| crystal | space group | case | method | remark | result | observed |
|---|---|---|---|---|---|---|
| HgZn3S3Se | R3m | - | RS-DDH+SOC | - | calculated largest gap near E_F 1.792 eV; calculated energy of the lowest unoccupied state relative to the highest occupied state 1.792 eV | - |
| ZrNiSi | Pnma, no. 62 | neutral Ni interstitial, 24-atom cell, from the pure elements | GGA-PBEsol | - | defect formation enthalpy ΔH_f 2.3 eV | - |
| MgZn2WO6 | R3, no. 146 | neutral Zn vacancy (3-fold site), 40-atom cell | GGA-PBEsol | - | total spin magnetic moment of the cell 2 μB; maximum spin magnetic moment on a single atom 0.299 μB | - |
| EuTl3 | Pm-3m, no. 221 | - | MACE-MPA-0 (machine-learned potential) | - | V/N 30 Å^3/atom | volume 26.26 Å³/atom (diffraction) |
| Ba2Y2Ge2O | I4/mmm | (100) surface, 4.6 Å film | r2SCAN+D3(BJ) | - | ionization potential 1.9 eV | - |
| ordered Ta0.75Nb0.25Cr2 | P-4m2, no. 115 | - | BEEF-vdW | doubtful: it includes the strain energy of another functional's geometry | mixing energy relative to TaCr2 and NbCr2 in the Fd-3m structure -0.275 meV per atom | - |
| PdAuAg6 | P-6m2, no. 187 | substitutional Zn impurity at the Au site, 1 in 6 | HISS | - | density of states N(E) averaged over approximately E_F ± 0.4 eV 0.209 states/eV per atom | - |
| (100) tripotassium vanadate surface | I-42m, no. 121 | 5.6 Å film | BLYP | - | ionization potential 3.1 eV | - |
| (110) NbV4Pt5 surface | P4/mmm, no. 123 | 7.6 Å film | HSE | - | work function φ 4.7 eV | - |
| Cd2Hg3Se3Te2 | Cm, no. 8 | substitutional Br impurity at the Se site (site 3 of 3), 1 in 9 | r²SCAN | doubtful | ΔE_sub -0.3 eV | - |
| (11-20) LuSF surface | R-3m, no. 166 | 5.8 Å film | GGA-PBEsol | - | CBM depth below vacuum 2.9 eV | - |
| TaFe2Ni9 | P4/mmm, no. 123 | neutral Ni vacancy (site 2 of 4), 48-atom cell | GGA-PBEsol | - | density of states N(E) averaged over approximately E_F ± 0.4 eV 0.747 states/eV per atom; spin polarization around the Fermi energy -43.07 %; total spin magnetic moment of the cell 37.68 μB; maximum spin magnetic moment on a single atom 3.049 μB | - |
| Ca2In2Bi3 | - | (001) film, about 10 Å thick ({0001} on the underlying hexagonal axes) | GGA-PBEsol | - | cell length a 5.089 Å; b-axis lattice constant 8.382 Å; ⟨d_NN⟩ 3.096 Å; thickness between the outermost atoms 8.166 Å | - |
| (11-20) Y4ZnC2Bi surface | P-6m2, no. 187 | 9.1 Å film | GGA-PBEsol | - | density of states N(E) averaged over approximately E_F ± 0.2 eV 0.421 states/eV per atom | - |
| Pt3Pd4Au | C2/m, no. 12 | neutral Pd vacancy (next to 3 Au, 4 Pd and 5 Pt), 32-atom cell, from the pure elements | r²SCAN | - | defect formation enthalpy ΔH_f 1.0 eV | - |
| Ca4OCl6 | P6_3mc, no. 186 | substitutional S impurity at the O site, 1 in 4 | rev-vdW-DF2 | doubtful: it includes the strain energy of another functional's geometry | ΔE_sub 3.4 eV | - |
| Ti2Ni2Sn | P42/mnm | - | r²SCAN | - | E_f -0.5 eV/atom | - |
| TiRhCu2 | I4/mmm | (100) surface, 5.3 Å film | rMS-RPBEl | doubtful: it includes the strain energy of another functional's geometry | surface formation energy 2.3 J m-2 | - |
| MgTaPd6 | P4/mmm, no. 123 | substitutional Cu impurity at the Mg site, 1 in 4 | r2SCAN+rVV10 | - | ΔE_sub 1.8 eV | - |
| (100) KGeNO surface | Pca2_1, no. 29 | 14.4 Å film | GAM | doubtful: it includes the strain energy of another functional's geometry | surface formation energy 0.7 J m-2 | - |
| (11-20) Ba2RhNi surface | R3m, no. 160 | 4.2 Å film | HISS | - | work function φ 2.4 eV | - |
| ordered Cd0.6Zn0.4Se | Cm, no. 8 | - | HSE | - | Hill shear modulus 20.53 GPa; Young's modulus (Voigt–Reuss–Hill average) 54.71 GPa; Poisson's ratio from the Hill-averaged bulk and shear moduli 0.332; longitudinal acoustic velocity (polycrystalline average) 3.888 km/s; polycrystalline transverse sound velocity 1.949 km/s; Θ_D (elastic) 218.3 K | - |
| Ga4Al4TeSe7 | P3m1, no. 156 | substitutional Hg impurity at the Ga site (site 2 of 4), 1 in 16 | DD-r2SCANH | - | calculated energy of the lowest unoccupied state relative to the highest occupied state 0.000 eV | - |
| Ti6Ge2Si | P31m, no. 157 | substitutional As impurity at the Si site, 1 in 6 | HSE | - | density of states N(E) averaged over approximately E_F ± 0.4 eV 0.419 states/eV per atom | - |
| Ba2Se3 | I41md | (110) surface, 12.8 Å film | HSE | - | ⟨d_NN⟩ 2.860 Å; slab thickness between the outermost nuclei 13.07 Å; min. internuclear distance 2.385 Å | - |
| (110) RhBi4 surface | P4/nbm, no. 125 | 19.9 Å film | DFT-LDA | doubtful | density of states N(E) averaged over approximately E_F ± 0.2 eV 0.518 states/eV per atom | - |
| Ba2CuTeO6 | I4/mmm, no. 139 | - | TM | - | maximum spin magnetic moment on a single atom 0.644 μB | - |
| Zn4Ag3 | I4/mmm | - | PET-OMAD-S (machine-learned potential) | - | V/N 15 Å^3/atom | - |
| (100) RhNi4 surface | I4/m, no. 87 | 8.4 Å film | GGA-PBEsol | - | surface formation energy 2.8 J m-2 | - |
| Sc4ZrCu | P4/mmm, no. 123 | neutral O interstitial, 24-atom cell | HSE | - | density of states N(E) averaged over approximately E_F ± 0.4 eV 0.775 states/eV per atom | - |
| Cs4TlCl5 | I4 | (110) surface, 15.1 Å film | HSE | - | surface formation energy 0.1 J m-2 | - |
| (010) ordered CuTe0.5Se1.5 surface | Cc, no. 9 | 11.4 Å film | GGA-PBEsol | - | CBM depth below vacuum 4.4 eV | - |